MnFe5Ge2 in I4/mmm was studied in DFT-r2SCAN, where its largest atomic moment equals 2.81 μB, its magnetisation equals 1.78 T, its size of the spin polarisation at Fermi level equals 27 % and its lead of parallel spins over the best other order equals 71.8 meV per magnetic atom.
Within r2SCAN+rVV10, In4Sb3As in P-43m is found to have a formation energy of -0.2 eV per atom.
LaSmSiO5 in C2/c was studied in r2SCAN+rVV10, where its volume equals 15 Å³ per atom.
Within r2SCAN, Reuss's bound at 300 K, CoAlB3O7(OH) in Fmm2 is found to have a Reuss bulk modulus at 300 K by r2SCAN of 242.1 GPa.
NbW3O8 in Fmmm was studied in r2SCAN+U, where its gain of a spin spiral over the lowest collinear order equals 3.7 meV per magnetic atom, its twist of the spin spiral equals 185 ° per nm and its period of the spin spiral equals 19 Å.
The (100) surface of CaSnO3 in Pnma was studied in DFT-r2SCAN, where its surface energy equals 1.5 J/m².
Mn2NiGe in I4/mmm was studied in DFT-r2SCAN (remark: the magnetic order is undecided), where its largest atomic moment equals 3.61 μB, its magnetisation equals 1.69 T and its size of the spin polarisation at Fermi level equals 11 %.
Within r2SCAN+rVV10, Sc3AsO6 in P-1 is found to have a volume of 13 Å³ per atom.
In2Al3N5 in C2 was studied in DFT-r2SCAN, where its net magnetic moment equals 0.0 μB per atom.
Within DFT-r2SCAN, Li4InO2 in P-3m1 is found to have a volume of 11 Å³ per atom.
Within DFT-r2SCAN, Mg2FeCoGe2 in P-4m2 is found to have a density of 5.37 g/cm³, an energy above competing phases of 86 meV/atom, a cohesive energy of 3.59 eV/atom and a states at Fermi level of 0.36 per eV per atom.
Within r2SCAN+rVV10, YBe[BO3(OH)](OH) in P2_1 is found to have a bulk modulus of 145 GPa.
Within DFT-r2SCAN, VMnH4 in P4/mmm is found to have a mean energy to give off all its H2 of 0.28 eV per molecule and a mass that it can give off as H2 of 3.67 %.
Within DFT-r2SCAN, KBaNbMoO6 in I4_122 is found to have a largest atomic moment of 0.76 μB, a magnetisation of 0.00 T, a size of the spin polarisation at Fermi level of 0.00 % and a lead of parallel spins over the best other order of -49 meV per magnetic atom.
Within r2SCAN+rVV10, Th4AuAs3 in R-3m is found to have a density of 10.28 g/cm³, an energy above competing phases of 44 meV/atom, a cohesive energy of 6.12 eV/atom and a states at Fermi level of 0.58 per eV per atom.
PdIn in P2_13 was studied in DFT-PBEsol, where its formation energy equals -0.5 eV per atom. When PdIn (Pm-3m) is measured, the formation enthalpy is -122.8 kJ/mol (powder, 320 K, liquid-tin solution calorimetry).